When BaLa<sub>2</sub>NiO<sub>5</sub> (space group P4/mbm) is calculated with DFT-PBE, the calculated least direct gap is 1.70 eV.
We ran DFT-HSE06 on Rb<sub>2</sub>ThUO<sub>6</sub> (space group P4/mmm) and found that its calculated least direct gap is 2.36 eV.
We ran DFT-HSE06 on Tl<sub>2</sub>CdSnTe<sub>4</sub> (space group I-42m) and found that its calculated least direct gap is 1.10 eV.
In the lab, Cs3Sb (alloy, Fd-3m) shows a band gap of 1.6 eV (300 K). We ran DFT-r2SCAN on cubic tricesium antimonide and found that its calculated least direct gap is 1.51 eV.
We ran HSEsol on Rb<sub>2</sub>AgCuCl<sub>6</sub> (space group I4/mmm) and found that its calculated least direct gap is 0.51 eV, its density is 3.65 g/cm³ and its energy above competing phases is 23 meV/atom.
When AgPdF<sub>3</sub> (space group Pm-3m) is calculated with DFT-HSE06, the calculated least direct gap is 2.58 eV.
When PN<sub>3</sub>S<sub>2</sub>Cl<sub>4</sub> (space group P1) is calculated with r2SCAN+D4, the calculated least direct gap is 3.25 eV.
When InVMoO<sub>7</sub> (space group R3m) is calculated with DFT-HSE06, the calculated least direct gap is 4.79 eV.
We ran r2SCAN+U on LiNiSnO<sub>4</sub> (space group Imma) and found that its calculated least direct gap is 0.85 eV.
We ran DFT-r2SCAN on Li2MnO2 (space group Immm) and found that its calculated least direct gap is 1.27 eV.
We ran HSEsol on SrCaCdP2 (space group Cmc21) and found that its calculated least direct gap is 1.84 eV, its density is 4.13 g/cm³ and its energy above competing phases is -27 meV/atom.
When rubidium fluoroborate (space group I-42m) is calculated with DFT-HSE06, the calculated least direct gap is 9.86 eV.
When 2H-tungsten(IV) telluride is calculated with DFT-HSE06, the calculated least direct gap is 1.43 eV.
When silver orthovanadate (space group C2/c) is calculated with DFT-HSE06, the calculated least direct gap is 2.46 eV.
We ran DFT-HSE06 on MgAl2Te4 (space group P-42m) and found that its calculated least direct gap is 2.38 eV.
We ran r2SCAN+D3 on C<sub>4</sub>H<sub>10</sub>O<sub>3</sub>Se<sub>3</sub> (space group P1) and found that its calculated least direct gap is 3.05 eV.
When Ca4Mn2RuO9 (space group P1) is calculated with r2SCAN+U, the calculated least direct gap is 0.57 eV.
We ran r2SCANh on ordered PbZr<sub>0.5</sub>Ti<sub>0.5</sub>O<sub>3</sub> (space group P4mm) and found that its calculated least direct gap is 4.02 eV, its density is 7.88 g/cm³ and its energy above competing phases is 24 meV/atom.
We ran DFT-HSE06 on LaThPN<sub>4</sub> (space group P2<sub>1</sub>/m) and found that its calculated least direct gap is 3.39 eV.
We ran DFT-r2SCAN on Li<sub>2</sub>FeVO<sub>4</sub> (space group Cm) and found that its calculated least direct gap is 0.52 eV.
When Ag<sub>3</sub>F<sub>2</sub> (space group C2/m) is calculated with DFT-HSE06, the calculated least direct gap is 2.92 eV and the density is 6.96 g/cm³.
As measured, Li2PdO2 (Immm) has a density of 4.85 g/cm³ (Li2CuO2 type, single crystal, X-ray density, single-crystal X-ray diffraction). We ran DFT-HSE06 on Li2PdO2 (space group Immm) and found that its calculated least direct gap is 3.79 eV, its density is 4.93 g/cm³ and its energy above competing phases is -96 meV/atom.
When ordered CsGe<sub>0.5</sub>Si<sub>0.5</sub> (space group C2/c) is calculated with DFT-HSE06, the calculated least direct gap is 2.00 eV.
We ran HSEsol on Rb2Al2Se3S (space group C2) and found that its calculated least direct gap is 3.10 eV, its density is 3.60 g/cm³ and its energy above competing phases is 73 meV/atom.